DFT-LDA predicts that zinc-blende boron arsenide (at 6 GPa) has a calculated lowest direct band-gap energy E_dir of 3.397 eV. In experiments on BAs (F-43m) at ambient pressure, the smallest direct gap is 4.12 eV (298 K, ellipsometry).
DD-PBE0 gives CdZn₂STe₂ in No. 119 (-1.5% uniaxial strain along [001]) a calculated lowest direct band-gap energy E_dir of 1.702 eV.
DD-PBE0 gives SrScInSnO₆ in No. 146 a calculated lowest direct band-gap energy E_dir of 4.959 eV.
r²SCAN+D3(BJ) predicts that K₂SbBr₅ in No. 5 has a calculated lowest direct band-gap energy E_dir of 2.102 eV.
GW (G₀W₀@HSE06) gives C54 RuAl₂ (-1.5% uniaxial strain along [010]) a calculated lowest direct band-gap energy E_dir of 1.722 eV.
GW (G₀W₀@HSE06) predicts that rhombohedral barium titanate in No. 160 (+1.5% uniaxial strain along [11-20], other dimensions held) has a calculated lowest direct band-gap energy E_dir of 4.727 eV. As measured, unstrained BaTiO3 (tetragonal, P4mm) has a smallest direct gap of 3.05 eV (single crystal, 298 K, from k^2 extrapolation, optical absorption edge).
PBE0 predicts that lithium gallium telluride in No. 115 has a calculated lowest direct band-gap energy E_dir of 2.139 eV. Experiment gives LiGaTe2 (I-42d) a band gap of 2.41 eV.
TPSSh gives Ca₃NF₃ in No. 221 a calculated lowest direct band-gap energy E_dir of 3.149 eV.
HSE06 hybrid DFT gives KBiIn₂I₅Cl in No. 1 a calculated lowest direct band-gap energy E_dir of 2.926 eV.
HSEsol gives C in Fd-3m (+3% biaxial strain in the (110) plane, other dimensions held) a calculated lowest direct band-gap energy E_dir of 6.151 eV. In the lab, unstrained C (diamond, Fd-3m) shows a smallest direct gap of 7.3 eV (Γ25'v to Γ15c).
HSE06 hybrid DFT gives GaPbIO₆ in No. 149 (+1% biaxial strain in the (0001) plane, other dimensions held) a calculated lowest direct band-gap energy E_dir of 3.379 eV.
DFT-LDA gives Ca₂VAsO₇ in No. 8 a calculated lowest direct band-gap energy E_dir of 3.613 eV.